Calculated properties

Q: What does PBEsol give for MnSnO3 (space group R32) (remark: not the ground state)?
A: The largest spin moment on one atom is 4.399 μB.

Q: What does HSE06@PBE give for a neutral N vacancy (site 6 of 6) in AlB5N6 (space group Cm) (36-atom cell)?
A: The computed widest gap near the Fermi level is 2.935 eV, the computed gap between filled and empty levels is 0.676 eV, the net spin moment of the cell is 0.999 μB and the largest spin moment on one atom is 0.043 μB.

Task: estimate the PW91 result for PtTiSi (space group Pnma) (remark: doubtful: it includes the strain energy of another functional's geometry).
Answer: formation energy -1.0 eV/atom

Q: What does PET-MAD-S 1.6 (machine-learned potential) give for diamond cubic Si (space group Fd-3m)?
A: The volume is 20 Å³/atom.
Experimentally, it has a volume of 20.02 Å³/atom (300 K, diffraction).

Task: estimate the PET-OMat-S (machine-learned potential) result for PbSi4C4Sn (space group R3m) (remark: doubtful: it includes the strain energy of another functional's geometry).
Answer: formation energy 0.0 eV/atom

Q: What does r²SCAN give for S substituting for C (next to 1 Hf, 2 Nb and 3 Ta) in Hf2Ta2NbC5 (space group C2/m) (1 in 15)?
A: The density of states within about 0.4 eV of the Fermi level is 0.263 states/eV per atom.

Q: What does r2SCAN+rVV10 give for TiZrN2Cl2 (space group Pmm2)?
A: The volume is 18 Å³/atom.

Q: What does PBE give for AlInSc2N4 (010) (space group C2/m) (7.9 Å film)?
A: The computed band gap is 0.7 eV.